First-principles data

Formula; Space group; System; Functional; Remark; Result; experimental value
ordered PbS₀.₆Se₀.₄; #71; -; PET-MAD-S 1.6 (machine-learned potential); -; average volume per atom 27.9 Å³ per atom; -
W-Mo compound W₅Mo₇; #10; -2% isotropic strain within the (001) plane; PET-OMat-S (machine-learned potential); -; average volume per atom 15.6 Å³ per atom; -
MgAlInS₂Te₂; #5; -; mBJ; doubtful; hole effective mass (harmonic mean over directions) 0.719 m_0; -
ordered NaMg₀.₅Zn₀.₅F₃; #146; -; SevenNet-0 (machine-learned potential); -; lowest optical phonon frequency at Γ (imaginary shown as negative) 79.10 1/cm; -
In3N2As; I-4m2; -; MACE-MPA-0 (machine-learned potential); -; ΔE_f 0.08 eV/atom; -
Ni-Au-Ga compound Ni₃Au₃Ga₂; #47; -; DFT-PBEsol; without LO-TO splitting; highest phonon wavenumber at q = 0 (without LO–TO splitting) 231 1/cm; -
Cd₅Hg₂S₆Se; #160; -; Stillinger-Weber (force field); -; average volume per atom 25.3 Å³ per atom; -
Hf₂NiCu₃AlGa; #156; +1.5% isotropic strain within the (0001) plane; DFT-PBEsol; -; average volume per atom 14.9 Å³ per atom; -
ordered In₀.₈Ga₀.₂Sb; #82; -; DFT-r2SCAN; -; "Hill-averaged shear modulus G_H 24.21 GPa; VRH Young's modulus 61.55 GPa; C11 72.16 GPa; C12 28.50 GPa; C13 33.92 GPa; C33 67.06 GPa"; -
Ba4AsS3; Pm-3m; -; PET-MAD-S 1.6 (machine-learned potential); -; ΔE_f -2.07 eV/atom; -
La-Pd-Cu compound La₃Pd₄Cu₄; #71; -; WC; -; DOS within ~0.4 eV of E_F 0.456 states/eV per atom; -
C₁₁H₇N; #4; at 3 GPa; HSE06+D3; -; "length of lattice vector a 3.633 Å; unit-cell edge length b 13.00 Å; c 7.038 Å; D_calc 1.550 g/cm³; average nearest-neighbor distance 1.138 Å; minimum first-shell distance around N 1.156 Å"; -
Ba-Al compound BaAl₄; #139; +0.75% isotropic strain within the (001) plane; DFT-r2SCAN; -; "length of lattice vector a 4.593 Å; c 11.28 Å; D_calc 3.421 g/cm³; average nearest-neighbor distance 2.875 Å; minimum first-shell distance around Ba 3.518 Å; d_max from Ba to its first coordination shell 3.637 Å"; "unstrained BaAl4 (I4/mmm): density 3.54 g/cm³ (X-ray density); unstrained BaAl4 (body-centred tetragonal BaAl4 type, I4/mmm): a = 4.566, c = 11.278 Å"
ordered PtS₀.₂Se₀.₈Te; #156; +0.5% isotropic strain within the (0001) plane; r2SCAN+D3(BJ); -; "length of lattice vector a 3.908 Å; c 25.16 Å; D_calc 9.790 g/cm³; average nearest-neighbor distance 2.602 Å; minimum first-shell distance around Se 2.552 Å; d_max from Se to its first coordination shell 2.586 Å"; -
C₇H₇BrN₂S; #2; at 1 GPa; HSE06+D3; -; "d_max from Br to its first coordination shell 1.885 Å; relative change in volume ΔV/V_0 -7.502 %"; -
iron cobalt silicide (FeCoSi); #62; -1.2% isotropic strain within the (010) plane; HISS; -; total magnetic moment per atom 1.19 Bohr magnetons per atom; -